First-principles data

formula & symmetry & case & method & remark & result & expt. \\
\hline
wurtzite SiGe & No. 186 & - & Tersoff (force field) & without LO-TO splitting & ω$_{max}$(Γ) 447 cm⁻¹ & Si0.5Ge0.5 (diamond-type random alloy, Fd-3m): highest zone-centre phonon 490 cm⁻¹ (film, 300 K, Raman scattering) \\
SnPtS$_4$ & No. 10 & -0.75% biaxial strain in the (001) plane & MACE-MPA-0+D3(BJ) (machine-learned potential) & without LO-TO splitting & ω$_{max}$(Γ) 331 cm⁻¹ & - \\
Ti$_{10}$Ge$_5$Si & No. 38 & +3% biaxial strain in the (100) plane & PBE & - & average DOS within approximately ±0.4 eV of the Fermi level 0.720 states/eV per atom & - \\
Mo4FeNiB4 & C2/m & - & PBEsol & - & cell volume per atom 10 Å3/atom & - \\
Sr$_2$AlNbO$_6$ & No. 123 & -3% biaxial strain in the (100) plane & B3LYP & - & calculated minimum vertical band gap 2.528 eV & - \\
Cd2SSe & R-3m & - & PBE & - & cell volume per atom 22 Å3/atom & - \\
AlBN$_2$ & No. 25 & at 1.5 GPa & rVV10 & - & hole effective mass (harmonic mean over directions) 1.721 m_0 & - \\
NaBr & No. 221 & on the lattice of NaCl & r2SCAN & - & hole effective mass (harmonic mean over directions) 0.783 m_0 & - \\
GdGa$_2$AlO$_6$ & No. 146 & on the lattice of InGa2AlO6 & HSE06 & - & net magnetic moment μ 0.7 Bohr magnetons per atom & - \\
Mo7W & Im-3m & -2% uniaxial strain along [001] & EAM (force field) & - & E$_{strained}$ − E$_{unstrained}$ 7.438 meV/atom; longitudinal stress in uniaxial tension (+) or compression (−) -7.524 GPa & - \\
Lu4CoSn8 & Pmm2 & +1% biaxial strain in the (001) plane & MACE-MPA-0 (machine-learned potential) & - & E$_{strained}$ − E$_{unstrained}$ 1.403 meV/atom; mean in-plane stress (negative in compression) 0.927 GPa & - \\
NbW$_3$S$_8$ & No. 25 & - & r2SCAN & doubtful: it includes the strain energy of another functional's geometry & ΔH$_f$ -1.0 eV per atom & - \\